First-principles data

Compound	Symmetry	Case	observed	Theory	Volume [Å³/atom]
As2 Cr2 I2 V1	C2/m, #12	-	-	DFT-PBEsol	22.4
L12 AuPd3	-	-	-	EAM (force field)	15.3
Mo3WS8	Imm2	+1.5% uniaxial strain along [100]	-	DFT (LDA)	17.0
Mo1 N2 Nb1	P-6m2, #187	-	-	MACE-MPA-0 (machine-learned potential)	10.4
GaB2P3	Cmc21	-1.2% biaxial strain in the (100) plane	-	DFT-PBE	14.1
AuTl3	Pm-3n	-	-	r2SCAN+SOC	26.4
ordered Al1.5Ga0.5O3	Cm, #8	-4.5% biaxial strain in the (010) plane	-	DFT-r2SCAN	9.1
orthorhombic tridymite (silica)	C2221, #20	-2% biaxial strain in the (001) plane	unstrained SiO2 (C2221): volume = 15.08 Å³/atom (diffraction)	DFT-r2SCAN	14.3
Hf1 Si4 Ta3	Pmm2, #25	-	-	DFT (LDA)	15.8
ordered ZnS0.5Te0.5	P3m1, #156	-2.25% biaxial strain in the (11-20) plane	-	DFT-PBEsol	22.9
O6 S1 Te1	I4/mmm, #139	at 7.5 GPa	-	PET-OMat-S (machine-learned potential)	11.5
Mg3 O7 Zn4	R3m, #160	R3m order with 29% unlike pairs	-	rigid-ion Morse (force field)	11.8